Simulation summary

We ran SevenNet-0 (machine-learned potential) on LiGaSSe (I2_12_12_1, #24) (remark: without LO-TO splitting) and found that its maximum zone-center phonon frequency (no LO-TO splitting) is 296 cm^-1. When TaTi3C2N2 (I4/mmm, #139) is calculated with rev-vdW-DF2, the ΔHf is -1.4 eV per atom. We ran r2SCAN+D3(BJ)-ATM on BaAu2SiTe3Se (P1) and found that its CBM effective mass is 0.42 mₑ. We ran HSE06 on Gd3HfO (P-4m2, #115) (remark: doubtful: the cells may be in different spin or electronic states, so their differences needn't come from the stated change) and found that its average volume per atom is 24 Å3/atom. We ran r2SCAN on LaFe2Ga2 (I4/mmm, #139) and found that its minimum optical phonon frequency ω_min at the Γ point (imaginary modes negative) is 74.10 cm^-1. When Na2AlGaTe4 (I-42m) is calculated with SevenNet-l3i5+D3(BJ) (machine-learned potential), the minimum optical phonon frequency ω_min at the Γ point (imaginary modes negative) is 52.30 cm^-1. We ran r2SCAN on Hf2RuN (Immm) and found that its ΔHf is -0.7 eV per atom. We ran r2SCAN+SOC on Zr2AlC (R3m, #160) (lattice fixed to that of Ti2AlC) and found that its DOS near EF (about ±0.2 eV) is 0.606 states/eV per atom and its average vF is 3.321 10⁵ m/s. When BaSnAs (P21/m) is calculated with r2SCAN+SOC, the ΔHf is -0.8 eV per atom. We ran r2SCAN+rVV10 on ordered Hf1.5Ti0.5CSi (P3m1, #156) and found that its DOS near EF (about ±0.2 eV) is 0.324 states/eV per atom. When Ti3Al2 (R-3m, #166) is calculated with PBEsol, the DOS near EF (about ±0.2 eV) is 0.923 states/eV per atom, the spin polarization near EF is 0.40 %, the arithmetic mean of the Voigt and Reuss shear moduli is 49.15 GPa, the E_VRH is 129.4 GPa, the C11 is 222.1 GPa and the C12 is 90.61 GPa. When Ba2CdTeO6 (R-3, #148) is calculated with r2SCAN+D3(BJ)-ATM, the ΔHf is -2.2 eV per atom. When ScSbSe (I4/mmm) is calculated with r2SCAN, the K0 is 75 GPa. We ran PBEsol on ordered YScSe1.5S0.5 (Pm, #6) ((001)-plane biaxial strain: -3%, cell clamped out of plane) and found that its DOS near EF (about ±0.2 eV) is 0.249 states/eV per atom, its strain energy per atom is 24.90 meV per atom and its average in-plane stress (tensile positive) is -6.832 GPa. When copper aluminum diselenide (P4_2/m, #84) (+1.5% equibiaxial strain in (001)) is calculated with MACE-MPA-0 (machine-learned potential), the minimum optical phonon frequency ω_min at the Γ point (imaginary modes negative) is 12.35 cm^-1. We ran r2SCAN on MoZnSb (I4mm, #107) and found that its basal-plane ρλ is 12.24 10⁻¹⁶ Ω m² and its ρλ along the c-axis is 19.65 10⁻¹⁶ Ω m². We ran HISS on InAl5AsSb5 (P3m1, #156) and found that its minimum optical phonon frequency ω_min at the Γ point (imaginary modes negative) is 34.40 cm^-1. When LaYInZn (F-43m, #216) is calculated with rev-vdW-DF2, the average volume per atom is 27 Å3/atom. We ran MS-PBEl on Zr2MoCu (P4/mmm, #123) (lattice fixed to that of Zr2MoAu) and found that its calculated VBM–CBM gap is 0.0 eV. We ran PET-OMat-S (machine-learned potential) on In3GaN2As2 (Cmm2) and found that its ΔHf is 0.0 eV per atom. We ran optB86b-vdW on SiSTe (R-3m) and found that its DOS near EF (about ±0.2 eV) is 0.374 states/eV per atom. We ran rev-vdW-DF2 on RbPS2 (Cc, #9) (remark: doubtful) and found that its CBM effective mass is 1.69 mₑ. When YTaC2 (R-3m) is calculated with r2SCAN, the phonon-limited basal-plane resistivity at 300 K is 44.34 μΩ·cm, the ρc (phonon-limited, 300 K) is 32.65 μΩ·cm, the EPC constant λ is 0.404 and the conduction-electron mean free path at 300 K is 8.038 nm. We ran HSE06+D3(BJ) on arsenic triselenide (P-3m1, #164) and found that its calculated VBM–CBM gap is 0.9 eV. In experiments on As2Se3 (amorphous), the optical gap is 1.8 eV (300 K, optical absorption). We ran BLYP on TiRh2 (Cmmm) (+1% biaxial strain in the (001) plane, other dimensions held) and found that its DOS near EF (about ±0.2 eV) is 0.768 states/eV per atom, its strain energy per atom is 3.820 meV per atom and its average in-plane stress (tensile positive) is 3.839 GPa. When HgNi (Pm-3m, #221) (-0.75% equibiaxial strain in (001)) is calculated with HSE06, the average volume per atom is 15 Å3/atom. When unstrained HgNi (P4/mmm) is measured, the volume is 13.98 Å³/atom (diffraction). We ran HSE12s on La2Rh2Ag (P2/m, #10) (+2.4% equibiaxial strain in (001)) and found that its DOS near EF (about ±0.2 eV) is 0.487 states/eV per atom. We ran rVV10 on HfZrPtSe6 (P3m1, #156) (+1% equibiaxial strain in (0001)) (remark: without LO-TO splitting) and found that its maximum zone-center phonon frequency (no LO-TO splitting) is 240 cm^-1. We ran HISS on NaAg2InCl6 (R3, #146) (-4.5% equibiaxial strain in (0001)) and found that its calculated VBM–CBM gap is 3.9 eV. We ran WC on ordered Sc0.5Al0.5N (P3m1, #156) (+2% equibiaxial strain in (11-20)) and found that its calculated direct gap Eg,dir is 2.995 eV. We ran LDA (VWN) on Mg5In (P-62m, #189) and found that its DOS near EF (about ±0.2 eV) is 0.449 states/eV per atom. When tetragonal hafnium oxide is calculated with r2SCAN (remark: doubtful), the nearest-neighbor distance averaged over all atoms is 2.059 Å.